{"compound": "Ni4BeZn3", "space_group": "P4/mmm", "system": "(103) surface, no spin", "method": "r²SCAN", "surface energy γ [J/m2]": 1.88}
{"compound": "AcIr₃Zn₂", "space_group": "P6/mmm, no. 191", "system": "(10-10) face", "method": "r²SCAN", "surface energy γ [J/m2]": 1.76}
{"compound": "NaMg3(HAsO4)2(AsO4)", "space_group": "C2/c", "method": "r²SCANh", "calculated energy gap [eV]": 5.52}
{"compound": "Ti3Sn2O10", "space_group": "P1", "method": "r²SCAN", "density [g/cm³]": 5.39, "energy relative to competing phases [meV atom⁻¹]": 35, "cohesive energy of the solid [eV per atom]": 5.95}
{"compound": "Ho₂Mo₂C₃", "space_group": "C2/m, no. 12", "experiment": "volume 14.50 Å³/atom (diffraction)", "method": "r²SCAN", "cell volume per atom [Å³/atom]": 14.6}
{"compound": "Pd4Au3Ga", "space_group": "P4/mmm", "method": "r²SCAN+rVV10", "spin polarization P of the electric current (P < 0 for minority spin) [%]": 0.00, "r.m.s. velocity on the Fermi surface [10⁵ m/s]": 8.94, "lowest intraband plasma frequency over all polarization directions [eV]": 5.77, "ρ0λ [10⁻¹⁶ Ω m²]": 12.3, "best-axis ρλ product [10⁻¹⁶ Ω m²]": 10.5, "resistivity times electron mean free path along the axis where the product is largest [10⁻¹⁶ Ω m²]": 13.5}
{"compound": "Ca₄Os₆O₁₉", "space_group": "I23, no. 197", "method": "r²SCAN", "magnetic moment [μB per atom]": 0.00}
{"compound": "Zn₂TlSb₂", "space_group": "I4cm, no. 108", "system": "(201) face", "method": "r²SCAN", "surface energy γ [J/m2]": 0.36}
{"compound": "Hg2ZnTe3", "space_group": "Imm2", "method": "r²SCAN+rVV10", "modulus of rigidity (G) [GPa]": 16, "modulus of elasticity [GPa]": 44}
{"compound": "HoTiGe", "space_group": "P4/nmm", "method": "r²SCAN", "heat of formation [eV per atom]": -0.81}
{"compound": "Mg₃Pd₄Bi", "space_group": "R-3m, no. 166", "method": "r²SCAN+rVV10", "magnetic moment [μB per atom]": 0.00}
{"compound": "half-Heusler VCoGe", "method": "r²SCAN", "electronic contribution to the dielectric constant": 24.94, "minimum optical phonon frequency at q = 0 [cm^-1]": 257, "highest optical phonon frequency for q → 0 including the nonanalytic term [cm^-1]": 378, "average frequency of the IR-active modes [cm^-1]": 296}
{"compound": "Ba₄TiO₆", "space_group": "R-3c, no. 167", "method": "Boltzmann equation in r²SCAN", "proportion of κL due to wave-like phonon tunnelling at room temperature (Boltzmann equation, r2SCAN) [%]": 20.65, "max-to-min anisotropy ratio of the phonon thermal conductivity at room temperature from r²SCAN BTE calculations": 1.24, "lattice contribution to the thermal conductivity along the least conducting axis at room temperature, calculated by solving the BTE with the r²SCAN functional [W/mK]": 1.92, "mean fractional phonon linewidth at room temperature from r²SCAN Boltzmann transport calculations [%]": 5.39, "Tr(κL)/3 at room temperature from DFT (r2SCAN) and the Boltzmann transport equation [W/mK]": 2.07}
{"compound": "Cu₂Al₂Se₃S", "space_group": "C2, no. 5", "method": "r²SCAN", "lattice contribution to the thermal conductivity at room temperature, maximized over direction (Boltzmann equation, r2SCAN functional) [W/mK]": 6.00}
{"compound": "La₂CrO₆", "space_group": "C2/c, no. 15", "method": "r²SCAN", "lattice contribution to the thermal conductivity at room temperature, maximized over direction (Boltzmann equation, r2SCAN functional) [W/mK]": 2.64}
{"compound": "HfNbTe₄", "space_group": "P-3m1, no. 164", "method": "optB86b-vdW", "magnetic moment [μB per atom]": 0.00}
{"compound": "PbFCl-type CaHBr", "method": "HSE06", "calculated energy gap [eV]": 5.19}
{"compound": "ZnSiAsP", "space_group": "Cc, no. 9", "method": "r²SCAN+rVV10", "modulus of rigidity (G) [GPa]": 54, "modulus of elasticity [GPa]": 134}
{"compound": "Ba₂SnIrO₆", "space_group": "Fm-3m, no. 225", "method": "r²SCAN, with independent particles", "imaginary part of the film's refractive index at 248 nm": 0.55, "index of refraction of the film at 248 nm": 2.52}
{"compound": "Mg₂C₃", "space_group": "C2/m, no. 12", "method": "TASK", "calculated offset of the lowest direct gap above the band gap from the TASK meta-GGA [eV]": 0.94}
{"compound": "Ta₄Ru", "space_group": "R-3m, no. 166", "system": "(01-18) face", "method": "r²SCAN", "work function [eV]": 4.42}
{"compound": "Li2MgCdP2", "space_group": "I-42d", "method": "r²SCAN", "Debye average elastic wave velocity (vm) [km/s]": 4.06, "highest acoustic velocity v_max over all propagation directions [km/s]": 6.05, "minimum sound velocity over all directions [km/s]": 3.61, "Zac (polycrystalline) [MRayl]": 19.3, "Cahill minimum thermal conductivity κ_min at room temperature [W/mK]": 0.94}
{"compound": "sodalite-type Ca₄Al₆O₁₃", "method": "Boltzmann equation in r²SCAN", "mode-averaged phonon linewidth normalized by frequency at room temperature with the r2SCAN meta-GGA [%]": 1.4}
{"compound": "YHf4N4", "space_group": "I4/m", "method": "r²SCAN", "r2SCAN electron-phonon resistivity at room temperature in the lowest-resistivity direction [μΩ-cm]": 23.19, "resistivity ratio of the least conductive to the most conductive direction at the r2SCAN level": 1.23, "phonon contribution to the resistivity at 77 K (Ziman formula, r2SCAN meta-GGA) [μΩ-cm]": 2.94, "temperature coefficient of resistivity (TCR) due to electron-phonon scattering at room temperature, calculated with r2SCAN [% per K]": 0.432, "Drude relaxation time at room temperature (r2SCAN) [fs]": 10.1, "r2SCAN plasma frequency [eV]": 4.28}